Q: What does r²SCAN give for layered hexagonal (held flat) GaN with Lu on 33.3% of the cation sites (clamped to the wurtzite phase's (0001) plane at +3% biaxial strain, one quasi-random Ga32Lu16N48 cell) (remark: not checked against measurements)?
A: The lattice constant a is 3.466 Å and the lattice constant c is 4.802 Å.

Task: estimate the GGA-PBEsol result for Sr+Hf co-substituted AlN in the zinc blende structure (cation site fractions: Sr 12.5%, Hf 12.5%) (cell and ions relaxed to zero stress, single Al36Sr6Hf6N48 SQS cell) (remark: not checked against measurements).
Answer: lattice constant a 4.579 Å

Q: What does DFT-LDA give for NaCl-type ZnO with 25% Na and 25% In substitution on the cation sublattice (cell and ions relaxed to zero stress, single Zn24Na12In12O48 SQS cell) (remark: not checked against measurements)?
A: The lattice constant a is 4.393 Å.

Q: What does r²SCAN give for zincblende ZnO with 16.7% Ca cation substitution (cell and ions relaxed to zero stress, single Zn40Ca8O48 SQS cell) (remark: not checked against measurements)?
A: The lattice constant a is 4.649 Å.

Q: What does DFT-LDA give for polar orthorhombic (Pca21) Hf0.5Zr0.5O2 with Ba on 6.25% of the cation sites and compensating vacancies on 3.12% of the O sites ((001) film at 0% biaxial strain, one quasi-random Hf15Zr15Ba2O62 cell) (remark: not checked against measurements)?
A: The lattice constant a is 5.240 Å, the lattice constant b is 4.992 Å and the lattice constant c is 5.069 Å.

Q: What does r²SCAN give for planar-constrained hexagonal h-GaN with 4.17% of the cations replaced by Be and 4.17% by Zr (cell and ions relaxed to zero stress, single Ga44Be2Zr2N48 SQS cell) (remark: not checked against measurements)?
A: The lattice constant a is 3.299 Å and the lattice constant c is 4.780 Å.

Task: estimate the GGA-PBEsol result for layered hexagonal (held flat) ZnO with Sn on 2.08% of the cation sites and compensating vacancies on 2.08% of the cation sites (stress-free, one quasi-random Zn46SnO48 cell) (remark: not checked against measurements).
Answer: lattice constant a 3.410 Å and lattice constant c 4.511 Å

Task: estimate the GGA-PBEsol result for h-BN-like GaN with 4.17% Cr substitution on the cation sublattice, layers constrained to be planar (cell and ions relaxed to zero stress, single Ga46Cr2N48 SQS cell) (remark: not checked against measurements).
Answer: lattice constant a 3.316 Å and lattice constant c 4.686 Å

Task: estimate the GGA-PBEsol result for Zr-site co-substituted SrZrO3 perovskite (1 Mg + 2 Nb, 8-f.u. cell) (most favorable arrangement found, cell and ions relaxed, space group P-1, referred to pseudo-cubic axes a ≤ b ≤ c) (remark: not checked against measurements).
Answer: lattice constant a 4.047 Å, lattice constant b 4.049 Å, lattice constant c 4.058 Å, volume per formula unit 66.50 Å³, mean bond angle at the anions that join octahedra 157.5 degrees and largest deviation of a cell angle from 90° 0.3 degrees

Q: What does r2SCAN+rVV10 give for Ba-site co-substituted BaZrO3 perovskite (1 La + 1 Na, 8-f.u. cell) (most favorable arrangement found, cell and ions relaxed, space group P-4m2, referred to pseudo-cubic axes a ≤ b ≤ c) (remark: not checked against measurements)?
A: The lattice constant a is 4.154 Å, the lattice constant b is 4.154 Å, the lattice constant c is 4.178 Å, the volume per formula unit is 72.10 Å³ and the mean bond angle at the anions that join octahedra is 165.2 degrees.

Q: What does DFT-LDA give for rocksalt Al0.75Sc0.25N co-doped with 2.08% Si on the cation sublattice and 2.08% C on the anion sublattice (cell and ions relaxed to zero stress, single Al35Sc12SiCN47 SQS cell) (remark: not checked against measurements)?
A: The lattice constant a is 4.138 Å.

Q: What does DFT-LDA give for layered hexagonal (held flat) AlN with Mg on 8.33% of the cation sites and Si on 8.33% of the cation sites (clamped to the wurtzite phase's (0001) plane at -1% biaxial strain, one quasi-random Al40Mg4Si4N48 cell) (remark: not checked against measurements)?
A: The lattice constant a is 3.063 Å and the lattice constant c is 4.415 Å.

Q: What does GGA-PBEsol give for Li+P co-substituted AlN in the zinc blende structure (cation site fractions: Li 4.17%, P 4.17%) (cell and ions relaxed to zero stress, single Al44Li2P2N48 SQS cell) (remark: not checked against measurements)?
A: The lattice constant a is 4.370 Å.

Task: estimate the r²SCAN result for rocksalt AlN co-doped with 8.33% Ti on the cation sublattice and 8.33% C on the anion sublattice (cell and ions relaxed to zero stress, single Al44Ti4C4N44 SQS cell) (remark: not checked against measurements).
Answer: lattice constant a 4.077 Å

Q: What does r2SCAN+rVV10 give for layered hexagonal (held flat) AlN with Hf on 6.25% of the cation sites and compensating vacancies on 2.08% of the cation sites (clamped to the wurtzite phase's (0001) plane at -3% biaxial strain, one quasi-random Al44Hf3N48 cell) (remark: not checked against measurements)?
A: The lattice constant a is 3.044 Å and the lattice constant c is 4.702 Å.

Q: What does r²SCAN give for planar-constrained hexagonal h-AlN with 8.33% of the cations replaced by Ca and 8.33% by Zr (in-plane lattice fixed to that of wurtzite (0001) at +1% biaxial strain, one Al40Ca4Zr4N48 special quasirandom structure) (remark: not checked against measurements)?
A: The lattice constant a is 3.243 Å and the lattice constant c is 4.519 Å.

Q: What does r2SCAN+rVV10 give for Dy-doped rocksalt AlN with 25% of the cation sites substituted (cell and ions relaxed to zero stress, single Al36Dy12N48 SQS cell) (remark: not checked against measurements)?
A: The lattice constant a is 4.354 Å.

Task: estimate the RPBE result for CoAl in Pm-3m (hydrostatic pressure fixed at 8 GPa).
Answer: lattice constant a 2.832 Å
In the lab, CoAl (Pm-3m) at ambient pressure shows a = 2.86 Å.

Task: estimate the r2SCAN+rVV10 result for perovskite SrHfO3 with 1 Ge for Hf in 8 formula units (stress-free, space group R-3, pseudocubic axes a ≤ b ≤ c) (remark: not checked against measurements; functionals give different space groups).
Answer: lattice constant a 4.043 Å, lattice constant b 4.043 Å, lattice constant c 4.043 Å, volume per formula unit 66.07 Å³, mean bond angle at the anions that join octahedra 161.7 degrees and largest deviation of a cell angle from 90° 0.1 degrees

Task: estimate the GGA-PBEsol result for a perovskite cell of 8 SrTiO3 units with 4 of its strontium atoms replaced by barium (one quasi-random cell, (111) film clamped to the lattice of SrRuO3, space group Cc, pseudocubic axes a ≤ b ≤ c) (remark: not checked against measurements; for one orientation of the dopants).
Answer: lattice constant a 3.921 Å, lattice constant b 3.921 Å, lattice constant c 3.924 Å, volume per formula unit 60.32 Å³, mean bond angle at the anions that join octahedra 174.5 degrees and largest deviation of a cell angle from 90° 0.7 degrees

Task: estimate the GGA-PBEsol result for ZnO in the flat-layer P6_3/mmc-type hexagonal structure (planarity imposed), cation sites 4.17% occupied by Ga and 2.08% vacant for charge neutrality (cell and ions relaxed to zero stress, single Zn45Ga2O48 SQS cell).
Answer: lattice constant a 3.408 Å and lattice constant c 4.476 Å

Task: estimate the DFT-LDA result for SrZrO3 perovskite (2 Er_Zr + 1 O vacancy per 8 f.u.) (configuration: lowest-energy found, stress: none, space group: Pm, axes: pseudocubic (a ≤ b ≤ c)) (remark: not checked against measurements).
Answer: lattice constant a 4.060 Å, lattice constant b 4.086 Å, lattice constant c 4.095 Å, volume per formula unit 67.91 Å³, mean bond angle at the anions that join octahedra 152.7 degrees and largest deviation of a cell angle from 90° 0.7 degrees

Q: What does r²SCAN give for NaCl-type GaN with 4.17% Li and 4.17% P substitution on the cation sublattice (cell and ions relaxed to zero stress, single Ga44Li2P2N48 SQS cell) (remark: not checked against measurements)?
A: The lattice constant a is 4.223 Å.

Task: estimate the GGA-PBEsol result for perovskite NaTaO3 ((110) film at 0% biaxial strain, space group P-1, pseudocubic axes a ≤ b) (remark: not checked against measurements).
Answer: lattice constant a 3.888 Å, lattice constant b 3.895 Å, lattice constant c 3.890 Å, volume per formula unit 58.91 Å³, mean bond angle at the anions that join octahedra 158.2 degrees and largest deviation of a cell angle from 90° 0.3 degrees

Q: What does GGA-PBEsol give for Zr-site co-substituted SrZrO3 perovskite (1 Ga + 1 Ta, 8-f.u. cell) (most favorable arrangement found, cell and ions relaxed, space group P-1, referred to pseudo-cubic axes a ≤ b ≤ c) (remark: not checked against measurements)?
A: The lattice constant a is 4.049 Å, the lattice constant b is 4.052 Å, the lattice constant c is 4.061 Å, the volume per formula unit is 66.64 Å³, the mean bond angle at the anions that join octahedra is 157.7 degrees and the largest deviation of a cell angle from 90° is 0.2 degrees.

Q: What does r²SCAN give for nonpolar layered hexagonal GaN in which the layers are held flat, magnesium substitutes for 18.8% of the cations and 6.25% of the nitrogen sites are left empty to compensate (cell and ions relaxed to zero stress, single Ga39Mg9N45 SQS cell) (remark: not checked against measurements)?
A: The lattice constant a is 3.381 Å and the lattice constant c is 4.572 Å.

Q: What does r2SCAN+rVV10 give for Zr-site co-substituted BaZrO3 perovskite (1 Mg + 2 Nb, 8-f.u. cell) (most favorable arrangement found, cell and ions relaxed, space group P4/m, referred to pseudo-cubic axes a ≤ b ≤ c) (remark: not checked against measurements; its symmetry isn't settled)?
A: The lattice constant a is 4.144 Å, the lattice constant b is 4.161 Å, the lattice constant c is 4.161 Å, the volume per formula unit is 71.75 Å³ and the mean bond angle at the anions that join octahedra is 179.8 degrees.

Q: What does r²SCAN give for polar orthorhombic HfO2 (space group 29) with cation-site Mg at 6.25% and compensating O vacancies on 3.12% of the O sublattice ((001) film, εxx = εyy = -2%, single SQS cell (Hf30Mg2O62)) (remark: not checked against measurements)?
A: The lattice constant a is 5.116 Å, the lattice constant b is 4.934 Å and the lattice constant c is 5.137 Å.

Q: What does GGA-PBEsol give for planar-constrained hexagonal h-AlN with 12.5% of the cations replaced by Li and 25% by Hf (cell and ions relaxed to zero stress, single Al30Hf12Li6N48 SQS cell) (remark: not checked against measurements)?
A: The lattice constant a is 3.452 Å and the lattice constant c is 4.265 Å.

Q: What does r²SCAN give for NaCl-type AlN with 6.25% Mg and 2.08% W substitution on the cation sublattice (cell and ions relaxed to zero stress, single Al44Mg3WN48 SQS cell) (remark: not checked against measurements)?
A: The lattice constant a is 4.065 Å.

Q: What does DFT-LDA give for zinc blende Al0.67Sc0.33N with Zn on 4.17% of the cation sites and O on 4.17% of the anion sites (stress-free, one quasi-random Al30Sc16Zn2N46O2 cell) (remark: not checked against measurements)?
A: The lattice constant a is 4.500 Å.

Task: estimate the r2SCAN+rVV10 result for layered hexagonal (held flat) Al0.67Sc0.33N with As on 4.17% of the anion sites (cell and ions relaxed to zero stress, single Al32Sc16N46As2 SQS cell) (remark: not checked against measurements).
Answer: lattice constant a 3.483 Å and lattice constant c 4.286 Å